Computed values

[HSE06+D3(BJ)] monoclinic C5H5BO4 (#14), biaxially strained by -2.4% in the (001) plane: calculated smallest valence-to-conduction band gap at the same k-point = 3.683 eV, harmonic mean of the directional hole effective masses = 2.358 m_e
[DFT (LDA)] orthorhombic Ba3Pd2Ag2 (#71): density of electronic states g(E) within roughly 0.2 eV on either side of the Fermi level = 0.475 states/eV per atom
[DFT-r2SCAN] trigonal MgZn2O3 (#156): mean atomic volume = 11.8 Å3/atom
[PET-MAD-S 1.6 (machine-learned potential)] rhombohedral Ba6MoWO12 (#148), biaxially strained by -1% in the (10-10) plane: energy relative to the unstrained structure = 1.466 meV atom⁻¹, mean in-plane normal stress in the tension-positive convention = -1.273 GPa
[DFT-r2SCAN] rhombohedral Sc4RuPd2Zn (#166): density of electronic states g(E) within roughly 0.2 eV on either side of the Fermi level = 0.532 states/eV per atom, Hill-averaged shear modulus G_H = 47.94 GPa, Hill Young's modulus E_H = 126.2 GPa, elastic constant C11 = 178.5 GPa, elastic constant C12 = 88.31 GPa, elastic constant C13 = 79.97 GPa
[DFT-r2SCAN] trigonal CsRbZnFeH6 (#156): heat of formation = -0.23 eV per atom
[PET-OMat-S (machine-learned potential)] orthorhombic LaZn2In (#51): elastic Debye temperature θ_D = 207.3 K
[DFT-PBEsol] AuPdCo6In4 (P3m1): density of electronic states g(E) within roughly 0.4 eV on either side of the Fermi level = 1.212 states/eV per atom, DOS spin polarization near E_F = -64.30 %, largest atomic spin magnetic moment = 1.798 Bohr magnetons
[DFT-r2SCAN] orthorhombic Co3Pt5 (#25), fixed Co3Ni5 cell: density of electronic states g(E) within roughly 0.2 eV on either side of the Fermi level = 0.749 states/eV per atom, DOS spin polarization near E_F = -32.29 %, largest atomic spin magnetic moment = 1.890 Bohr magnetons
[PET-MAD-S 1.6 (machine-learned potential)] rhombohedral Zn2Hg2S3Te (#160): elastic constant C44 = 16.66 GPa, Voigt-Reuss-Hill Poisson ratio ν_VRH = 0.352, polycrystalline longitudinal sound velocity = 3.582 km/s, polycrystalline shear wave velocity = 1.713 km/s, elastic Debye temperature θ_D = 196.1 K
[HISS] cubic Hf3Al (#223): polycrystalline longitudinal sound velocity = 4.151 km/s, polycrystalline shear wave velocity = 2.370 km/s, elastic Debye temperature θ_D = 284.7 K
[rev-vdW-DF2] triclinic C4H10N4S2 (#2), at a pressure of 4 GPa (remark: doubtful): effective mass of electrons = 2.05 m_e
[DFT-PBEsol] rhombohedral HgGaSbSe (#160): calculated bandgap = 0.00 eV
[DFT-PBEsol] rhombohedral CaY3Zn8 (#160), fixed CaY3Al8 cell (remark: doubtful: the average over energy may be far from the value at the Fermi level itself, and can even change the other way): density of electronic states g(E) within roughly 0.4 eV on either side of the Fermi level = 0.644 states/eV per atom
[r2SCAN+D3(BJ)] Cu2CdGeSeS3 (P1) (remark: doubtful: it includes the strain energy of another functional's geometry): heat of formation = -0.51 eV per atom
[r2SCAN+D3(BJ)] trigonal ordered Hf0.2Ti0.8S2 (#164), (0001)-plane biaxial strain: +3%, cell clamped out of plane: energy relative to the unstrained structure = 18.41 meV atom⁻¹, mean in-plane normal stress in the tension-positive convention = 4.990 GPa
[r2SCAN+SOC] tetragonal Ti2Nb2WRu3 (#99): density of electronic states g(E) within roughly 0.2 eV on either side of the Fermi level = 0.482 states/eV per atom
[LDA+U] tetragonal Rb2FeF5 (#123): largest atomic spin magnetic moment = 4.268 Bohr magnetons [experiment: Rb2FeF5 (Pnma): ordered moment = 3.4 μB (for Fe, extrapolated to low temperature, non-collinear, neutron diffraction)]
[B3LYP] cubic perovskite lithium tantalate: calculated smallest valence-to-conduction band gap at the same k-point = 4.921 eV, Hill-averaged shear modulus G_H = 110.8 GPa, Hill Young's modulus E_H = 282.2 GPa, elastic constant C11 = 468.3 GPa, elastic constant C12 = 78.14 GPa, elastic constant C44 = 74.38 GPa [experiment: LiTaO3 (R3c): smallest direct gap = 4.9 eV (298 K), Young's modulus = 200 GPa (approximate value); LiTaO3 (trigonal, R3c): shear modulus = 92.02 GPa (298 K, Hill average of single-crystal elastic constants)]
[HISS] tetragonal Au2CuIn (#123) (remark: doubtful: it includes the strain energy of another functional's geometry): energy relative to the Pmmn phase = 39.71 meV atom⁻¹
[PET-MAD-S 1.6 (machine-learned potential)] delta-vanadium oxyphosphate, ε_[001] = -1%, uniaxial: mean atomic volume = 13.0 Å3/atom [experiment: unstrained VPO5 (Pnma): volume = 11.87 Å³/atom (diffraction)]
[DFT-PBEsol] HfZr3Co4Pt4In4 (P-43m), spins parallel: mean atomic volume = 16.4 Å3/atom
[DFT-r2SCAN] rhombohedral Re2CrMn3 (#166): elastic constant C33 = 597.0 GPa, elastic constant C44 = 171.1 GPa, Voigt-Reuss-Hill Poisson ratio ν_VRH = 0.289, polycrystalline longitudinal sound velocity = 6.460 km/s, polycrystalline shear wave velocity = 3.520 km/s, elastic Debye temperature θ_D = 512.8 K
[DFT-r2SCAN] BaSb5O8 (P4/m): volumetric mass density = 6.108 g/cm³, mean nearest-neighbour distance = 2.139 Å, a-axis lattice constant = 7.405 Å, lattice parameter c = 4.333 Å, mean distance between the Sb site and its first-shell neighbors = 2.348 Å